First-principles data

Q: What does PET-MAD-S 1.6 (machine-learned potential) give for Li3TaO4 (Pmn21)?
A: The atomic volume is 11 Å³/atom.
Measurements on Li3TaO4 (C2/c) find a volume of 9.43 Å³/atom (293 K, diffraction).

Task: estimate the PBEsol result for TaZr2P3 (tantalum zirconium phosphide) (I4/mmm) (remark: without LO-TO splitting).
Answer: highest Γ-point phonon frequency 374 cm^-1

Q: What does TPSS give for a sheet of InSe (-0.75% biaxial strain in its plane)?
A: The calculated energy band gap is 1.8 eV.

Task: estimate the PBE result for ordered In0.5Al0.5Sb (Cm) (+2% uniaxial strain along [001], other dimensions held).
Answer: calculated energy band gap 0.4 eV

Task: estimate the SevenNet-0 (machine-learned potential) result for InNa3O2 (indium sodium oxide) (Pmmm).
Answer: atomic volume 18 Å³/atom

Task: estimate the PBEsol result for GeSSe (Cc).
Answer: atomic volume 25 Å³/atom

Task: estimate the PBE+D3(BJ) result for Ga4NPAs2 (Pmm2).
Answer: atomic volume 21 Å³/atom

Q: What does PBEsol give for I2O5 (P21/c) (-1.5% biaxial strain in the (010) plane) (remark: doubtful)?
A: The mh* (harmonic average over directions) is 2.736 m_e.

Q: What does PBEsol give for In2CTe (R3m)?
A: The electronic DOS in a window of about ±0.2 eV centered on the Fermi energy is 0.017 states/eV per atom.

Task: estimate the PET-OMAD-S+D3(BJ) (machine-learned potential) result for InGaB2N4 (P-42m).
Answer: elastic tensor component C44 107.0 GPa

Q: What does AM05 give for NiAs-type CrTe (P63/mmc) (remark: not the ground state)?
A: The total magnetic moment per atom is 0.0 Bohr magnetons per atom.
Measurements on it find a saturation moment per atom of 1.25 μB (0 K).

Q: What does EAM (force field) give for W6Mo intermetallic (R-3) (+1.5% biaxial strain in the (0001) plane)?
A: The strain-induced change in total energy is 12.00 meV atom⁻¹ and the mean biaxial stress (tension positive) is 7.969 GPa.

Task: estimate the PBE0 result for BaCaHfZrO6 (Pmmm).
Answer: calculated energy band gap 5.7 eV

Task: estimate the HSE06@PBE result for Ba2NBr (R-3m).
Answer: calculated energy band gap 2.0 eV

Q: What does PBEsol give for SrZn2Ge2 (I4/mmm)?
A: The atomic volume is 20 Å³/atom.

Q: What does LDA give for lead fluoride (Fm-3m)?
A: The static dielectric constant ε0 is 23.
Experimentally, it has a static permittivity of 29 (fluorite, single crystal, 298 K).

Q: What does PBEsol give for HgCdSe2 (P3m1) (+3% shear strain between [1-100] and [0001])?
A: The average nearest-neighbor distance is 2.646 Å, the shortest bond length from Cd to its first coordination sphere is 2.639 Å and the distance from Cd to its farthest first-shell neighbor is 2.651 Å.

Task: estimate the LDA result for Nb2Pb4C3Ge3 (P3m1) (remark: doubtful: it includes the strain energy of another functional's geometry).
Answer: E_f 0.7 eV per atom

Task: estimate the GFN1-xTB (tight binding) result for TaSi5C6 (P3m1) (remark: doubtful: the cell is unstable against strain in DFT).
Answer: modulus of rigidity (Hill average) 102.0 GPa, modulus of elasticity (Hill average) 259.1 GPa, elastic tensor component C11 350.5 GPa, elastic tensor component C12 124.0 GPa, elastic tensor component C13 87.79 GPa and elastic tensor component C33 392.4 GPa

Task: estimate the PBE+U result for Eu3Ni6Au2 intermetallic (Im-3m).
Answer: max. atomic spin moment ms 6.760 μB

Q: What does r2SCAN give for germanium monosulfide (F-43m)?
A: The relative energy (rocksalt phase = 0) is 310.0 meV atom⁻¹.

Q: What does rev-vdW-DF2 give for CsCl-type ZnLa (Pm-3m)?
A: The atomic volume is 26 Å³/atom.
Measurements on it find a volume of 26.37 Å³/atom (diffraction).

Q: What does HSE06 give for strontium zirconate (R3m)?
A: The calculated minimum direct band gap is 5.453 eV.

Q: What does LDA give for Cu3Al4 intermetallic (C2/m)?
A: The electronic DOS in a window of about ±0.2 eV centered on the Fermi energy is 0.347 states/eV per atom.

Q: What does PBEsol give for Sn3GeSi2N8 (Pm) (-2.4% biaxial strain in the (001) plane)?
A: The atomic volume is 13 Å³/atom.

Q: What does LDA give for In6P5As (P-4m2)?
A: The calculated energy band gap is 0.4 eV.

Q: What does MS2 give for ordered ZnS0.5Se0.5 (P3m1) (-4.5% biaxial strain in the (0001) plane, other dimensions held)?
A: The CBM effective mass is 0.16 m_e.

Task: estimate the LDA result for elpasolite (dipotassium sodium hexafluoroaluminate) (-0.75% biaxial strain in the (111) plane).
Answer: strain-induced change in total energy 0.547 meV atom⁻¹ and mean biaxial stress (tension positive) -0.941 GPa

Task: estimate the PBEsol result for ZrSi5C6 (P3m1).
Answer: calculated minimum direct band gap 0.706 eV

Task: estimate the PBE+D3(BJ) result for tetragonal germanium disulfide (I-42d) (-1.5% biaxial strain in the (110) plane).
Answer: atomic volume 23 Å³/atom
When unstrained GeS2 (I-42d) is measured, the volume is 22.88 Å³/atom (diffraction).

Q: What does PET-OMAD-S (machine-learned potential) give for CuIn intermetallic (P4/mmm) (started as Cmmm)?
A: The atomic volume is 17 Å³/atom.

Task: estimate the HSEsol result for YIn2N3 (yttrium indium nitride) (C2/c).
Answer: calculated energy band gap 1.8 eV